Calculated properties

When BGa₂InSb₄ in R3m is calculated with rev-vdW-DF2, the N(E) within ~0.2 eV of E_F is 0.078 states/eV per atom.
We ran PBEsol on Bi2O2Se in I4/mmm (-0.8% uniaxial strain along [100]) and found that its harmonic mean of the directional hole effective masses is 0.460 m_e, its E_strain is 0.489 meV/atom and its longitudinal stress in uniaxial tension (+) or compression (−) is -0.976 GPa. As measured, unstrained Bi2O2Se (I4/mmm) has a hole mass of 0.3 m_e (single crystal, transverse, ARPES).
When CaGeN₄SiZn in I4̄ (+2% biaxial (001) strain at constant perpendicular cell length) is calculated with HSE06, the average nearest-neighbor distance is 1.910 Å, the shortest bond length from Zn to its first coordination sphere is 2.208 Å and the first-shell Zn bond distance (max.) is 2.208 Å.
When BaSSe₂V in Amm2 (magnetic ordering: ferromagnetic) is calculated with r²SCAN, the N(E) within ~0.2 eV of E_F is 0.467 states/eV per atom, the electron spin polarization in an energy window around E_F is 85.06 % and the maximum spin magnetic moment on a single atom is 1.439 Bohr magnetons.
When C₈H₆S₂ in P2₁/c (applied [001]–[010] shear of +2.4%) is calculated with rVV10, the E_strain is 0.157 meV/atom and the τ is 0.163 GPa.
We ran TM on HgMgS₄Zn₂ in I4̄ and found that its CBM effective mass is 0.18 m_e.
When Cl₂CrF in Immm is calculated with r2SCAN+rVV10, the first-shell Cr bond distance (max.) is 1.917 Å.
When La₃LuO in Pm3̄m is calculated with PBEsol, the N(E) within ~0.4 eV of E_F is 0.919 states/eV per atom, the Voigt–Reuss–Hill shear modulus is 33.88 GPa, the Young's modulus E in the Hill approximation is 85.59 GPa, the maximum zone-centre vibrational frequency of the computational cell is 345.7 cm^-1, the ν_VRH is 0.263 and the polycrystalline longitudinal sound velocity is 3.688 km/s.